Simulation summary

skippenite (Bi2Se2Te) in R-3m, isolated sheet, 2 layers by r2SCAN+D3(BJ) → calculated minimum direct band gap 0.994 eV; vs measured: bulk Bi2Se2Te (alloy, R-3m): band gap = 0.25 eV (ARPES at 10-80 K)
Al1 Ga2 N2 P1 in Cm, Hg at the Ga position (site 2 of 4), 25% Hg by WC → calculated energy of the lowest unoccupied state relative to the highest occupied state 0.000 eV
Cd1 Te2 Zn1 in P-4m2, neutral vacant Cd site, 32-atom cell, from the pure elements by PBEsol (remark: doubtful) → formation enthalpy 2.09 eV
S1 Ta2 Te3 in P3m1 by PBE+D3(BJ) → volumetric mass density 9.056 g/cm^3, mean distance to the closest neighbouring atom 2.685 angstrom, a-axis length 3.545 angstrom, length of lattice vector c 13.09 angstrom, mean bond length at the Te site for 3-fold coordination 2.788 angstrom
L11 NiCu(11-20) slab, 4.9 Å film by BLYP → work function φ 4.00 eV
Mo3 Ta3 W1 in R3m, neutral vacant Ta site (site 1 of 3), 28-atom cell, from the pure elements by PET-OMAD-S (machine-learned potential) → formation enthalpy 3.99 eV
K2 La2 O12 Sn1 Zr3 in I4mm by r2SCAN+D3(BJ)-ATM → V/N 13.8 A^3/atom
fcc metallic silver by r2SCAN → V/N 17.3 A^3/atom; vs measured: volume = 16.87 Å³/atom (diffraction)
C40 moly disilicide(0001) slab, 8.8 Å film by revPBE → calculated band-gap energy 0.00 eV
CaF2-type cobalt disilicide(111) slab, 6.2 Å film by PBE → density of electronic states g(E) within roughly 0.2 eV on either side of the Fermi level 0.565 states/eV per atom
Ge2 Si4 W3(001) slab in C2/m, 9.0 Å film by PBE → work function φ 4.15 eV
Mo2 W1(110) slab in I4/mmm, 6.7 Å film by r2SCAN → mean distance to the closest neighbouring atom 2.665 angstrom, geometric slab thickness excluding atomic radii 4.345 angstrom, shortest interatomic distance 2.650 angstrom